Computed values

SCAN+rVV10 run on orthorhombic Ag₃PS₄ (silver thiophosphate) in #31, (100) biaxial strain, ε = +1% finished: computed E_g^dir = 1.359 eV [expt.: unstrained Ag3PS4 (Pmn21): band gap = 2.43 eV (powder, diffuse reflectance)]
vdW-DF2 run on monoclinic HfPt in #11 finished: volume = 20.3 Å³/atom [expt.: HfPt (Pm-3m): volume = 16.85 Å³/atom (diffraction)]
DFT (r2SCAN) run on Hf2Nb2N3 in Imm2, on the lattice of Hf2W2N3 finished: ρ(300 K) = 42.5 μΩ·cm
DFT (LDA) run on rhombohedral Ge₉C₅ in #160 finished: D(E) averaged from about 0.4 eV below to about 0.4 eV above E_F = 0.185 states/eV per atom
DFT-PBEsol run on monoclinic Li₂LaRhO₄ in #10 finished: direction-averaged hole mass m_h (harmonic mean) = 3.603 m_0, Voigt–Reuss–Hill shear modulus = 38.34 GPa, modulus of elasticity (Hill average) = 100.8 GPa, ν_H = 0.314, longitudinal acoustic velocity (polycrystalline average) = 4.931 km/s
vdW-DF-C09 run on hcp indium finished: out-of-plane (c-axis) ρλ product = 6.673 10⁻¹⁶ Ω m², total energy with respect to the I4/mmm structure = 9.87 meV/atom
DFT-PBEsol run on monoclinic Si (silicon) in #11, under 8 GPa (remark: without LO-TO splitting) finished: top zone-centre optical mode = 586 cm^-1 [expt.: Si (diamond, Fd-3m) at ambient pressure: highest zone-centre phonon = 521 cm⁻¹ (Raman scattering)]
WC+SOC run on hexagonal HfLiZn in #187, in the unit cell of HfCuZn finished: computed E_g = 0.00 eV
DFT (r2SCAN) run on cubic YAuZnIn in #216 finished: electron-phonon coupling strength λ = 0.459, conduction-electron mean free path at 300 K = 8.870 nm
optB86b-vdW run on Zr2MnZn3 in R-3m finished: D(E) averaged from about 0.4 eV below to about 0.4 eV above E_F = 0.780 states/eV per atom, largest atomic spin magnetic moment = 2.479 Bohr magnetons
DFT (r2SCAN) run on MgHgS2 in I41/amd finished: volume = 19.7 Å³/atom
TASK run on tetragonal ordered CuBr₀.₅I₀.₅ in #101 finished: direction-averaged hole mass m_h (harmonic mean) = 0.940 m_0